Crystal; Symmetry; Case; observed; Theory; Remark; Result
MnBr2; P-3m1; -; -; HSE06+D3; D3 may have made this false; atomic volume 26 Å³/atom
YCrO4; I41/amd; -; -; BEEF-vdW; -; formation energy -2.7 eV per atom
ThO2; Fm-3m; -; C44 79.7 GPa (cubic, single crystal, 298 K); rVV10; -; "stiffness matrix element C33 343 GPa; stiffness matrix element C44 70.2 GPa; stiffness matrix element C66 70.2 GPa"
cubic europium titanate; -; -; -; PBE; -; formation energy -3.1 eV per atom
cubic perovskite cesium lead chloride; -; -; shear modulus 5.67 GPa (cubic perovskite, single crystal, 323 K, isotropic Hill average from single-crystal elastic constants, ultrasonic pulse), Poisson's ratio 0.373 (cubic perovskite, 323 K, Hill average of single-crystal constants, pulse ultrasonic elastic constants); r²SCAN+D4; -; "aggregate shear modulus 10.7 GPa; polycrystalline elastic modulus E 28.1 GPa; isotropic Poisson's ratio 0.315; stiffness matrix element C11 59.4 GPa; stiffness matrix element C12 8.3 GPa; stiffness matrix element C13 8.3 GPa"
strontianite (strontium carbonate); -; -; formation enthalpy -1218.4 kJ/mol (298 K); r²SCAN+rVV10; -; formation energy -2.5 eV per atom
α-ferric oxide; No. 167; -; ordered moment 5 μB (α, corundum, for Fe, approximate, neutron diffraction); r²SCAN0; -; spin moment of iron 4.02 Bohr magnetons
Zn2MoO4(SeO3); P21; -; -; vdW-DF3-opt2; -; calculated E_g^dir 3.61 eV
galena (lead sulfide); -; -; formation enthalpy -100 kJ/mol (298 K); rev-vdW-DF2; -; formation energy -0.6 eV per atom
baghdadite (Ca₃ZrSi₂O₉); -; -; -; PBE; -; formation energy -3.1 eV per atom
NdAlGe; No. 109; -; -; r²SCAN0; -; Debye characteristic temperature 376 K
marcasite-type osmium diphosphide; -; structure relaxed at the r²SCAN level; -; r²SCANh; -; calculated E_g^dir 1.76 eV
InAs (indium arsenide); -; -; C44 39.5 GPa (single crystal, 293 K, ultrasonic); revPBE+D3; -; "stiffness matrix element C33 76.2 GPa; stiffness matrix element C44 34.5 GPa; stiffness matrix element C66 34.5 GPa"
SrGa₂S₄ (strontium thiogallate); No. 70; -; static permittivity 14 (orthorhombic); HSEsol; -; static ε_r 9
Mn3Ta2O8; I41/a; -; volume 11.81 Å³/atom (100 K, diffraction); r²SCAN+rVV10; -; atomic volume 12 Å³/atom
half-Heusler YNiSb; -; -; -; HSE06; -; calculated band gap E_g 0.5 eV
orthorhombic cesium lead bromide; -; -; -; r²SCAN+rVV10; -; binding energy per atom relative to free atoms 3.14 eV per atom
K₂WO₄ (potassium tungstate); No. 12; -; volume 18.36 Å³/atom (diffraction); vdW-DF2; -; atomic volume 19 Å³/atom
CaZn₂; No. 74; -; -; BLYP; -; atomic volume 23 Å³/atom
EuB6; Pm-3m; -; -; r²SCAN+D4; -; formation energy -0.6 eV per atom
CuMnO2; C2/m; on the r2SCAN+U structure; -; PBE0; -; calculated E_g^dir 3.09 eV
TmZn; Pm-3m; -; bulk modulus 70.7 GPa (300 K); PBE0; -; bulk modulus K 69 GPa
RbInS₂; No. 15; -; volume 29.33 Å³/atom (diffraction); rev-vdW-DF2; -; atomic volume 30 Å³/atom
CuHg(SeO₃)₂; No. 14; -; -; BEEF-vdW; -; calculated E_g^dir 0.99 eV
NiTa₂O₆ (nickel tantalate); No. 136; -; volume 11.33 Å³/atom (diffraction); LAK; -; atomic volume 12 Å³/atom
layered perovskite Sr2RuO4; I4/mmm; -; C33 257.2 GPa (tetragonal layered perovskite, single crystal, 4 K, resonant ultrasound spectroscopy), C44 69.5 GPa (tetragonal layered perovskite, single crystal, 4 K, resonant ultrasound spectroscopy), C66 61.2 GPa (300 K, resonant ultrasound spectroscopy); HSEsol; -; "stiffness matrix element C33 281 GPa; stiffness matrix element C44 65.1 GPa; stiffness matrix element C66 59.2 GPa"
Fe2SiO4; Pnma; -; -; vdW-DF2; -; net magnetization 0.0 Bohr magnetons per atom
gamma-copper(I) bromide; No. 216; -; zone-centre LO phonon 165 cm⁻¹ (zincblende); RPBE; -; "NAC-corrected ω_max at Γ 130 cm^-1; zone-center LO phonon frequency 130 cm^-1"
NaYbS₂; No. 166; -; a = 3.91, c = 20 Å (diffraction); r²SCAN; -; "a-axis lattice constant 3.950 angstrom; c 19.530 angstrom"
CeRhIn₅; No. 123; -; a = 4.638, c = 7.521 Å (tetragonal HoCoGa5-type, single crystal, 1.9 K, single-crystal neutron diffraction); r²SCAN; -; "a-axis lattice constant 4.683 angstrom; c 7.552 angstrom"
YCd4O(BO3)3; Cm; -; -; BEEF-vdW; -; "a-axis lattice constant 8.042 angstrom; cell length b 16.010 angstrom; c 3.541 angstrom; unit cell parameter beta 100.20 degrees"
Zr₂Ga; No. 140; -; a = 6.712, c = 5.443 Å (CuAl2 type); rev-vdW-DF2; -; "a-axis lattice constant 6.672 angstrom; c 5.417 angstrom"